crystal, symmetry, system, functional, remark, result, experiment
Sc4Ir2PdZn, R-3m, "Ag_Zn center, 1 in 4", HSE12s, -, density of states within about 0.4 eV of the Fermi level 0.413 states/eV per atom, -
(010) TaNiP surface, Pnma, 5.3 Å film, r2SCAN, -, mean distance to the nearest neighbour 2.329 Å; distance between the film's outermost nuclei 3.836 Å; shortest distance between two atoms 2.214 Å, -
ZrTa2C3, I4/mmm, -, optB88-vdW, -, density of states within about 0.4 eV of the Fermi level 0.302 states/eV per atom, -
YMoN3, C2/c, -, WC, -, computed band gap 2.01 eV, -
CuAl5, -, "film with its surfaces parallel to the (110) planes, about 9 Å thick ({111} on the underlying cubic axes)", PBEsol, doubtful, density of states within about 0.2 eV of the Fermi level 0.456 states/eV per atom, -
La2Ir4CuAs3, P-4m2, "neutral As interstitial, 30-atom cell, from the pure elements", r2SCAN+D3(BJ), doubtful: it includes the strain energy of another functional's geometry, formation energy 2.47 eV, -
Nb2Co3Sn, -, "film with its surfaces parallel to the (10-10) planes, about 9 Å thick (on the ordered crystal's own axes), with Rh for the outermost Co", HSE03+SOC, -, work function 4.40 eV, -
(100) CaRu2As2 surface, I4/mmm, 8.3 Å film, HSE06, -, computed band gap 0.00 eV, -
MgNi9Sb2, P4/mmm, "V_Sb[0] center, 48-atom cell", PBEsol, -, density of states within about 0.4 eV of the Fermi level 1.000 states/eV per atom; spin polarisation near the Fermi level -17.07 %; net spin moment of the cell 4.88 μB; largest spin moment on one atom 0.331 μB, -
Cs2IrOCl5, Cmcm, "Cl_i[0] center, 36-atom cell", HSE06, doubtful, computed widest gap near the Fermi level 1.911 eV, -
wattersite CrHg5O6, -, "Ag_Hg center (site 1 of 3), 1 in 10", r2SCAN, -, net spin moment of the cell 0.999 μB; largest spin moment on one atom 0.423 μB, -
Sn2Pt2S7Te, Cm, "neutral Sn-on-Pt antisite, 24-atom cell", HSE06, -, mean outward shift of the defect site's first shell of neighbours 0.169 Å; largest shift of a host atom 0.203 Å, -
HfZrMo2O10, P-1, -, PBEsol, doubtful: it relaxed to a cell whose proportions differ from the given one's by over 8%, mean electron effective mass 1.00 m_e, -
FeGa4, Im-3m, "Fe_Ga[0] center, 25-atom cell, Fe-rich", PBEsol, -, formation energy 0.17 eV, -
TiAl2, C2/m, -, r2SCAN+SOC, -, density of states within about 0.4 eV of the Fermi level 0.439 states/eV per atom, -
beta-cobalt, -, -, TASK, -, density of states within about 0.4 eV of the Fermi level 0.857 states/eV per atom; spin polarisation near the Fermi level -73.62 %; largest spin moment on one atom 1.836 μB, "Co (cubic close-packed (fcc), nanocrystalline, Fm-3m): ordered moment = 1.8 μB (film, 21.6 nm, for Co, 300 K, SQUID magnetometry)"